stannite SnCoCu2Se4 was studied in r2SCAN+rVV10, where its largest spin moment on one atom equals 2.292 μB.
The (110) face of intermetallic Rh4CoGa5 (P4/mmm) (8.4 Å film) was studied in DFT-r2SCAN, where its density of states within about 0.2 eV of the Fermi level equals 0.377 states/eV per atom, its spin polarisation near the Fermi level equals -5.71 % and its largest spin moment on one atom equals 1.174 μB.
Within DFT-HSE06, the (010) face of scandium manganese palladium germanide Sc3Mn2PdGe3 (Amm2) (22.5 Å film) (remark: not the ground state) is found to have a net moment of 0.91 μB per atom.
The (101) face of intermetallic Nb5Ir4Rh (P4/mmm) (11.2 Å film) was studied in DFT-r2SCAN, where its surface energy equals 2.79 J/m².
Within DFT-r2SCAN, the (100) face of intermetallic Au3Al2 (Pnma) (11.9 Å film) is found to have a surface energy of 1.31 J/m².
The (100) face of Hg3STe2 (Cmc21) (6.7 Å film) was studied in DFT-r2SCAN, where its surface energy equals 0.14 J/m².
Within DFT-PBEsol, the (100) surface of LaYBC2 (I4mm) (11.2 Å film) is found to have a density of states within about 0.2 eV of the Fermi level of 0.483 states/eV per atom.
C substituting for P (site 1 of 2) in In2Al2NP3 (Pmm2) (1 in 12) was studied in SevenNet-0 (machine-learned potential), where its substitution energy equals 2.17 eV.
When Sc2Te3 (Fddd) is measured, the volume is 29.41 Å³/atom (298 K, diffraction). Sc2Te3 (P21/m) was studied in DFT-PBEsol, where its volume equals 28.8 Å³ per atom.
Within DFT-PBEsol, the (10-10) face of intermetallic RhAuSn2 (P-3m1) (10.8 Å film) is found to have a computed band gap of 0.00 eV.
Experiment gives bulk GaV4Se8 (cubic lacunar spinel, F-43m) a band gap of 0.17 eV (single crystal, 300 K, infrared reflectivity). Within r2SCAN+D3(BJ), the (001) face of cubic GaV4Se8 (15.1 Å film) is found to have a computed band gap of 0.00 eV.
Ge on the Si site (Ge_Si) in orthorhombic BeSiN2 (Pna21) (1 in 8) was studied in DFT-r2SCAN, where its computed widest gap near the Fermi level equals 5.754 eV and its computed gap between filled and empty levels equals 5.754 eV.
A (110)-oriented slab of magnesium fluoride MgF2 (about 10 Å thick) was studied in DFT-PBEsol, where its ionization potential equals 8.77 eV.
The (11-20) face of barium indium germanide BaInGe (P3m1) (9.1 Å film) was studied in DFT-HSE06, where its computed band gap equals 0.00 eV.
Experiment gives Nb (bcc, Im-3m) a work function of 4.01 eV. Within DFT-HSE06, the (10-10) surface of Nb (P63/mmc) (9.4 Å film) is found to have a work function of 3.90 eV.
Within DFT-HSE06, Y on the Sc site (Y_Sc) in scandium iridium oxide Sc3IrO6 (R-3) (1 in 12) is found to have a computed widest gap near the Fermi level of 3.853 eV and a computed gap between filled and empty levels of 3.853 eV.